Simulation summary

PW91 gives a 2D sheet of GeS (remark: doubtful: it relaxed to a cell whose proportions differ from the given one's by over 8%) an ionization energy of 5.16 eV. r²SCAN+D3(BJ) predicts that the (11-20) face of Ga₃In₂As₅ (R3m) (6.2 Å thick film) has an ionization energy of 5.18 eV. HSE06 gives the (110) surface of AgGaTe2 (I-42d) (4.5 Å film) an ionization energy of 6.06 eV. PBE0@PBE predicts that the (110) surface of β-cristobalite SiO2 (I-42d) (12.5 Å film) has an ionization energy of 9.98 eV. When SiO2 (amorphous) is measured, the ionisation energy is 9.4 eV. HSE06@PBE predicts that a 2D sheet of BiSbSeTe₂ (R3m) (1-layer slab) (remark: doubtful) has an ionization energy of 5.26 eV. HSE03 gives the point defect P_S (next to 1 Sn and 2 Zr) in a sheet of Sn₂ZrS₆ (P doping level: 8.33%) an ionization energy of 6.62 eV. r²SCAN+D3(BJ) predicts that a 2D sheet of Ge₃Si₃P₄As₂ (Cm) (1-layer slab) (remark: doubtful) has an ionization energy of 5.74 eV. vdW-DF-cx predicts that the (11-20) surface of LiAgCl2 (R3m) (4.0 Å film) has an ionization energy of 6.52 eV. PBE0@PBE gives the (010) surface of HfZrO4 (Pc) (10.5 Å film) an ionization energy of 8.82 eV. GGA-PBEsol gives a 2D sheet of AlInSeTe (remark: doubtful) an ionization energy of 4.85 eV. PBE+D3(BJ) gives a 2D sheet of HgI2-type ZnCl₂ (1-layer slab) an ionization energy of 7.74 eV. HSE06 predicts that the (010) face of ScYLa₂O₆ (Cm) (3.7 Å thick film) has an ionization energy of 5.34 eV. LDA predicts that a 2D sheet of rhombohedral MoS₂ (2-layer) (remark: doubtful) has an ionization energy of 5.56 eV. When MoS2 (2H monolayer, P63/mmc) is measured, the ionisation energy is 6.02 eV (monolayer, UPS). LDA predicts that a 2D sheet of SnGeSe₂ (P2₁/m) (1-layer slab) has an ionization energy of 5.00 eV. HSE06 gives the (110) face of tetragonal InAgSe₂ (6.6 Å thick film) an ionization energy of 6.28 eV. revPBE gives the (11-20) face of wurtzite GaSb (P6₃mc) (8.6 Å thick film) an ionization energy of 4.69 eV. In the lab, GaSb (F-43m) shows an ionisation energy of 4.8 eV (photoemission threshold).